Task: estimate the revPBE+D3(BJ) result for a two-dimensional (2D) nanosheet of Bi$_{5}$SbSeTe$_{8}$ (-2% biaxial strain in its plane).
Answer: hole effective mass m$_{h}$* harmonically averaged over directions 0.632 m_0

Task: estimate the r²SCAN result for AgAlS$_{2}$ (P3m1).
Answer: hole effective mass m$_{h}$* harmonically averaged over directions 0.788 m_0

Q: What does LDA give for H$_{4}$SnN$_{2}$F$_{2}$ (C2/m) (remark: doubtful)?
A: The hole effective mass m$_{h}$* harmonically averaged over directions is 0.964 m_0.

Experimentally, TiO2 (anatase, I41/amd) has a hole mass of 0.8 m_e (298 K).
Q: What does LAK give for TiO$_{2}$ (P3$_{2}$21) (remark: doubtful)?
A: The hole effective mass m$_{h}$* harmonically averaged over directions is 1.771 m_0.

Task: estimate the PBEsol result for RbAlPBr (Cc) (+1.5% biaxial strain in the (100) plane) (remark: doubtful).
Answer: hole effective mass m$_{h}$* harmonically averaged over directions 2.105 m_0

Q: What does PBE give for ordered In$_{0.125}$Ga$_{0.5}$Al$_{0.375}$N (Cm) (+1% uniaxial strain along [001])?
A: The hole effective mass m$_{h}$* harmonically averaged over directions is 0.649 m_0, the elastic strain energy is 0.933 meV/atom and the uniaxial stress (+ tensile, − compressive) is 2.635 GPa.

Experimentally, MnGeO3 (R-3) has an ordered moment of 4.6 μB (for Mn, 4.2 K, time-of-flight neutron powder diffraction).
Q: What does rev-vdW-DF2+U give for ilmenite-type MnGeO$_{3}$ (R$\bar{3}$)?
A: The hole effective mass m$_{h}$* harmonically averaged over directions is 1.837 m_0 and the highest spin magnetic moment among all atomic sites is 4.632 Bohr magnetons.

Task: estimate the r²SCAN result for NaLaHf$_{2}$O$_{6}$ (I$\bar{4}$2m) (+1% biaxial strain in the (110) plane).
Answer: hole effective mass m$_{h}$* harmonically averaged over directions 1.242 m_0 and avg. in-plane stress (+ = tension) 3.754 GPa

Task: estimate the r²SCAN result for cubic perovskite CsZnF$_{3}$ (remark: doubtful).
Answer: hole effective mass m$_{h}$* harmonically averaged over directions 1.234 m_0

Q: What does PBE+D3 give for ordered BiSbSe$_{1.5}$Te$_{1.5}$ (R3m) (+1% uniaxial strain along [1-100]) (remark: doubtful: the gap is so narrow that the bands may be inverted)?
A: The hole effective mass m$_{h}$* harmonically averaged over directions is 0.138 m_0.

Q: What does PBE give for LaScAl$_{2}$O$_{6}$ (P$\bar{3}$m1) (+1% biaxial strain in the (10-10) plane)?
A: The hole effective mass m$_{h}$* harmonically averaged over directions is 1.758 m_0, the elastic strain energy is 1.647 meV/atom and the avg. in-plane stress (+ = tension) is 2.162 GPa.

Task: estimate the PBEsol result for ordered Cd$_{0.25}$Zn$_{0.75}$S$_{0.625}$Se$_{0.375}$ (P3m1) (+1.5% biaxial strain in the (11-20) plane, other dimensions held).
Answer: hole effective mass m$_{h}$* harmonically averaged over directions 0.354 m_0, elastic strain energy 4.249 meV/atom and avg. in-plane stress (+ = tension) 2.257 GPa